Calculated properties

We ran PBE on Mg2NiSi (P63/mmc) and found that its enthalpy of formation is -0.18 eV per atom.
When HfNbSe₄ (R3m, rhombohedral) (compare: mixture) is calculated with BEEF-vdW against the same mixture, the E(compound) − E(competing-phase mixture) in BEEF-vdW is 34 meV per atom.
We ran r2SCAN on Dy₄Os₇Sn₆ (Im3̄m, cubic) (remark: 4f moments left out; the magnetic order is undecided) and found that its total magnetic moment per atom is 0.10 μB/atom.
When Fe₄Co₃Si (Im3̄m, cubic) is calculated with r2SCAN, the average volume per atom is 11.4 Å³ per atom.
When LaYIr₄P₄ (P4mm, tetragonal) is calculated with r2SCAN, the enthalpy of formation is -1.11 eV per atom.
When Ba₅Ni₅F₂₉ (P1, triclinic) is calculated with r2SCAN+U, the theoretical band-gap energy is 1.94 eV.
We ran r2SCAN on RbNiFeF6 (Imma) and found that its theoretical lowest direct bandgap is 1.17 eV.
When K₂Si₄S₉ (P1, triclinic) is calculated with r2SCAN, the enthalpy of formation is -0.93 eV per atom.
When MnVO(PO₄) (C2/c, monoclinic) is calculated with r2SCAN+U, the enthalpy of formation is -2.47 eV per atom.
We ran r2SCAN on rubidium sesquioxide (Rb₄(O₂)₃) (Fdd2, orthorhombic) and found that its theoretical band-gap energy is 0.00 eV.
We ran r2SCAN on Hg2Pd3VS6 (P-3m1) and found that its total magnetic moment per atom is 0.00 μB/atom.
When LiTi2Se3 (R-3m) is calculated with r2SCAN, the total magnetic moment per atom is 0.00 μB/atom.
When KNaCo₂O₄ (I4̄, tetragonal) is calculated with r2SCAN, the average volume per atom is 13.7 Å³ per atom.
When Mn₂Mo₂O₇F₂ (P2/m, monoclinic) is calculated with r2SCAN+U, the ρ is 4.14 g/cm^3 and the decomposition energy (negative if stable) is 71 meV per atom.
We ran PBEsol+U+V (U and V by linear response) on Cs₂NiPdF₆ (P4/mmm, tetragonal) (element: Pd) and found that its maximum local magnetic moment (PBEsol+U+V) is 1.73 Bohr magnetons.
Measurements on Ni2MnSn (Fm-3m) find a saturation moment per atom of 1.012 μB (saturation magnetisation). When full-Heusler Ni₂MnSn is calculated with PBE, the total magnetic moment per atom is 1.02 μB/atom.